According to PBEsol, NaScSTe in R3m has an average volume per atom of 23.7 Å³ per atom.
At the HSE06@PBE level, the (11-20) surface of ZnCd2Se2Te in P3m1 (6.6 Å film) shows a calculated band gap Eg of 2.27 eV.
At the PBE level, ZrTi2N3 in Immm shows an average volume per atom of 10.5 Å³ per atom.
At the LDA level, an In substitutional on Sn (site 2 of 2) in PbSn2C3 in P3m1 (1 of 8 replaced) (remark: doubtful) shows a net spin magnetization integrated over the cell of 0.221 μ_B and a maximum atom-resolved spin moment of 0.017 μ_B.
According to BLYP, the (11-20) face of CaZrNP in R3m (7.1 Å thick film) has an EA of 2.30 eV.
At the r2SCAN level, the (001) face of LiScO2 in P4_12_12 (4.9 Å thick film) shows a surface energy γ of 1.35 J/m2.
At the MACE-MPA-0 (machine-learned potential) level, Ga substituting for Sn in SnPtSe4 in P-3m1 (1 in 4) (remark: doubtful: it includes the strain energy of another functional's geometry) shows a substitutional energy of 0.10 eV.
According to PBE, the (110) face of zinc-blende AlP in F-43m (13.6 Å thick film) has a surface energy γ of 0.90 J/m2.
At the PBEsol level, Ge substituting for Al in LaYAl2O6 in R32 (1 in 8) shows a substitutional energy of 6.50 eV.
According to PBE, the (010) face of YNbO4 in Imm2 (6.6 Å thick film) has a surface energy γ of 0.68 J/m2.
According to r2SCAN, the (0001) surface of CrSi2 in P6422 (8.5 Å film) (remark: doubtful: it includes the strain energy of another functional's geometry) has a surface energy γ of 2.01 J/m2.
At the vdW-DF-C09 level, a Ge substitutional on Si in thortveitite-type Y2Si2O7 (1 of 6 replaced) shows a calculated maximum bandgap in the neighbourhood of the Fermi energy of 4.707 eV and a calculated energy gap between occupied and unoccupied states of 4.707 eV.
According to PBE, a two-dimensional (2D) nanosheet of WSTe (remark: doubtful) has an ionization potential (IP) of 5.69 eV.
In the lab, Na6MnCl8 (Fm-3m) shows a volume of 23.59 Å³/atom (diffraction). According to r2SCAN, Suzuki-type Na6MnCl8 has an average volume per atom of 23.2 Å³ per atom.
According to r2SCAN, Pb substituting for Sb in a sheet of SbNbSe4 (under +3% of biaxial strain in its plane, 25% Pb) has a work function of 5.68 eV.
At the SevenNet-l3i5 (machine-learned potential) level, Sr3ZrNb2O9 in P-3m1 (remark: doubtful: the cell and its end members may not have kept one structure) shows an enthalpy of mixing ΔH_mix from the Pm-3m end members SrNbO3 and SrZrO3 of 17.26 meV/atom.
At the PBEsol level, the (110) face of B2 W0.5Mo0.5 in Pm-3m (13.3 Å thick film) shows a N(E) within ~0.2 eV of EF of 0.679 states/eV per atom.
At the PBE+D3(BJ) level, Zr2Sn3S5Se5 in P3m1 shows a reciprocal of the direction-averaged inverse hole effective mass of 0.333 mₑ.
At the PBE+D3 level, the (100) face of GaAl2P3 in I-4m2 (5.8 Å thick film) (remark: doubtful: it includes the strain energy of another functional's geometry) shows a surface energy γ of 1.13 J/m2.
At the PBEsol level, Pd substituting for Au in AuAg3 in P63/mmc (1 in 6) shows an a-axis length of 5.707 angstrom, a c-axis length of 4.709 angstrom, a mean dopant–neighbour distance over the 12 closest atoms of 2.847 angstrom and a ΔV_atom/V_atom of -0.664 %.
At the HSE06 level, a neutral Sc monovacancy (site 1 of 2) in ordered ScIn0.5Ga0.5O3 in R3 (40-atom host supercell) shows a calculated maximum bandgap in the neighbourhood of the Fermi energy of 2.804 eV, a calculated energy gap between occupied and unoccupied states of 1.561 eV, a net spin magnetization integrated over the cell of 3 μ_B and a maximum atom-resolved spin moment of 0.582 μ_B.
According to MACE-MPA-0 (machine-learned potential), PaSb2 in P4/nmm has a stiffness matrix element C44 of 32.59 GPa, a Poisson's ratio (Hill) of 0.296, a longitudinal sound speed in the polycrystalline material of 3.715 km/s, a transverse sound velocity vt of the polycrystalline aggregate of 1.999 km/s and a ΘD (elastic) of 220.7 K.
According to PBEsol, a neutral In-on-Ga antisite in In2GaP3 in P3m1 (24-atom host supercell) has an average nearest-neighbor outward relaxation at the defect site of 0.122 angstrom and a maximum atomic displacement in the host lattice of 0.147 angstrom.
According to PBE+D3, the (11-20) face of rhombohedral perovskite LaAlO3 (5.4 Å thick film) (remark: doubtful: it includes the strain energy of another functional's geometry) has a surface energy γ of 1.51 J/m2.
At the SevenNet-0 (machine-learned potential) level, the (100) surface of Hg5Se4Te in I-4m2 (4.4 Å film) shows a surface energy γ of 0.05 J/m2.
At the r2SCAN level, a neutral Ga-on-S antisite (site 2 of 4) in ordered Al0.5In1.5GaTe2S2 in Pm (28-atom host supercell) shows a N(E) within ~0.4 eV of EF of 0.217 states/eV per atom.
According to r2SCAN, a neutral Si monovacancy (next to 1 Ge and 3 Sn) in ordered Si0.5Ge0.25Sn0.25 in P3m1 (36-atom host supercell) has an average nearest-neighbor outward relaxation at the defect site of -0.293 angstrom and a maximum atomic displacement in the host lattice of 0.367 angstrom.
According to LDA, a (101) film of CuO (about 8 Å thick, with S for the outermost O) has a N(E) within ~0.2 eV of EF of 0.541 states/eV per atom and a maximum atom-resolved spin moment of 0.000 μ_B.
At the rSCAN level, ordered Ta0.75Nb0.25N in C2 shows an enthalpy of mixing ΔH_mix from the I41md end members NbN and TaN of -1.982 meV/atom.
According to PBE+D3(BJ), an I substitutional on Se (site 1 of 3) in ordered InSe0.75S0.25 in P3m1 (1 of 12 replaced) has a substitutional energy of 0.83 eV.
At the PBE level, an Al substitutional on Sn in Au2AgSn in P-6m2 (1 of 8 replaced) shows a N(E) within ~0.4 eV of EF of 0.414 states/eV per atom.
At the PBE level, CoNiFe14N4 in I4/mmm shows a net spin moment of 1.83 μB per atom.